Calculated properties

SbSe2 [C2/m] / r²SCAN+D3(BJ) / volume per atom: 27.3 Å3/atom
Al3Co3Nb2 [P4mm], uniaxial strain ε = +0.75% along [110] / DFT-r2SCAN / D(E) averaged from about 0.2 eV below to about 0.2 eV above EF: 0.675 states/eV per atom / ΔE vs. the undeformed cell: 0.586 meV atom⁻¹ / uniaxial stress (tension positive): 2.050 GPa
AgBSe2 [I-42d] / PET-OMat-S (machine-learned potential) / lowest zone-center optical phonon frequency (negative if imaginary): 13.39 cm-1
Cd3Zr [Pm-3m] / DFT-r2SCAN / D(E) averaged from about 0.2 eV below to about 0.2 eV above EF: 0.777 states/eV per atom / mean carrier speed at the Fermi energy: 4.134 10⁵ m/s / polycrystalline shear modulus in the Voigt-Reuss-Hill approximation: 33.46 GPa / Hill-averaged Young's modulus: 88.83 GPa / C11: 106.3 GPa / C12: 75.56 GPa
Cd8S5SeTe2 [P2/m] / DFT-r2SCAN / D_calc: 6.381 g cm⁻³ / mean nearest-neighbour (NN) spacing: 2.778 Å / a-axis length: 6.939 Å / lattice constant b: 3.992 Å / c: 13.30 Å / conventional unit-cell parameter β: 100.1 degrees
zirconium monosulfide [P4/nmm], uniaxial strain ε = +1% along [100] / DFT-PBEsol / calculated energy band gap: 0.00 eV [measured: unstrained ZrS (NaCl type, Fm-3m): band gap = 0 eV (a metal, no gap)]
TiZrHf2O8 [C2/m] / DFT-r2SCAN / reciprocal of the direction-averaged inverse hole effective mass: 2.125 m₀
Zn2Ni9Fe [P4/mmm] / TM / D(E) averaged from about 0.4 eV below to about 0.4 eV above EF: 0.862 states/eV per atom / spin polarisation of the electronic states near the Fermi level: -43.26 % / largest local spin magnetic moment μ_spin: 2.856 Bohr magnetons
C38H22 [P21/c], under 0.5 GPa / r²SCAN+D3(BJ) / a-axis length: 11.43 Å / lattice constant b: 5.794 Å / c: 17.94 Å / D_calc: 1.353 g cm⁻³ / mean nearest-neighbour (NN) spacing: 1.156 Å / shortest C–neighbor distance in the first coordination shell: 1.079 Å [measured: C38H22 (P21/c): a = 11.787, b = 5.957, c = 18.334 Å (single crystal, 173 K, single-crystal X-ray diffraction, on the paper's own axes)]
CoLiNa2H6 [Fm-3m] / MN12-SX / calculated energy band gap: 5.15 eV
alpha-cristobalite silicon(IV) oxide / DFT-PBEsol / calculated direct band gap: 5.551 eV [measured: SiO2 (P42/mnm): optical gap = 8.75 eV (single crystal, 290 K, optical absorption threshold)]
Ga4Au4PdNi3Pt4 [I4mm] / DFT-HSE06 / calculated energy band gap: 0.00 eV
Ag3Co2 [R-3m] / SevenNet-l3i5 (machine-learned potential) / polycrystalline shear modulus in the Voigt-Reuss-Hill approximation: 44.60 GPa / Hill-averaged Young's modulus: 121.4 GPa / C11: 235.3 GPa / C12: 121.3 GPa / C13: 90.57 GPa / C33: 233.4 GPa
PtTa5 [C2/m] / HISS / calculated energy band gap: 0.00 eV
B5PAs3Sb [R3m] / DFT-r2SCAN / reciprocal of the direction-averaged inverse hole effective mass: 0.278 m₀
ZnNi8 [I4/mmm], uniaxial strain ε = +1% along [110] / DFT-PBEsol / calculated energy band gap: 0.00 eV